When W4Mo (space group Fmmm, orthorhombic) is calculated with EAM (force field), the cell volume per atom is 15.8 Å^3/atom.
When Zn2SnSiAs4 (space group I-42m, tetragonal) is calculated with DFT-LDA, the cell volume per atom is 22.6 Å^3/atom.
When Cs2Al2As2S (space group C2/m, monoclinic) (under 6 GPa pressure) is calculated with PET-OMat-S (machine-learned potential), the cell volume per atom is 25.9 Å^3/atom.
Experiment gives unstrained Nb3Rh (Pm-3n) a volume of 16.73 Å³/atom (diffraction). We ran DFT (PBEsol) on A15 Nb3Rh ((001) biaxial strain, ε = -0.75%) and found that its cell volume per atom is 16.5 Å^3/atom.